Formula  Symmetry  Case  Functional  Volume [Å³ per atom]  measured
orthorhombic BaSnBi₂  Cmcm  -  PET-MAD-S 1.6 (machine-learned potential)  35  -
orthorhombic dicobalt nitride  Pbcn  -  DFT-PBEsol  9  Co2N (Pnnm): volume = 9.52 Å³/atom (diffraction)
monoclinic Zn₃Hg₅Se₄Te₄  Cm  Cm-type order, 58% pairs of dissimilar atoms  PET-MAD-S 1.6 (machine-learned potential)  30  -
Rb2KCu3As2  R-3m  -  DFT-HSE06  27  -